First-principles data

Crystal & Symmetry & System & Method & Computed VBM–CBM gap [eV] & lab value \\
\hline
ZrPbTe4 & Cmc21 & - & PBE+D3(BJ) & 0.0 & - \\
Sc5In2N7 & R-3m & - & r2SCAN+rVV10 & 0.8 & - \\
Ge3Se2S4 & P-1 & - & HSE06@PBE & 1.0 & - \\
Na4MoWO8 & F-43m & -1.2% uniaxial strain along [110] & HSE06@PBE & 6.4 & - \\
InGaS3 & C2/m & +2% biaxial strain in the (100) plane, other dimensions held & PBE0@PBE & 2.0 & unstrained InGaS3 (P61): band gap = 2.73 eV (imaging spectroscopic ellipsometry) \\
trigonal Te & P3121 & - & DFT-HSE06 & 0.6 & band gap = 0.33 eV \\
In2Ga3AlN6 & Cm & +1.2% biaxial strain in the (100) plane & DFT-PBE & 0.9 & - \\
ordered InAs0.75P0.25 & P-43m & - & PBE0 & 0.0 & - \\
Sc2AlIn3N6 & C2/m & +2.25% shear strain between [100] and [010] & DFT-r2SCAN & 2.4 & - \\
CuIn2Sn2 & I4/mmm & - & optB88-vdW & 0.0 & - \\
Cd2OS & P3m1 & +3.6% biaxial strain in the (0001) plane & PW91 & 0.0 & - \\
RuCoNiSi6 & P3m1 & - & BLYP & 0.0 & - \\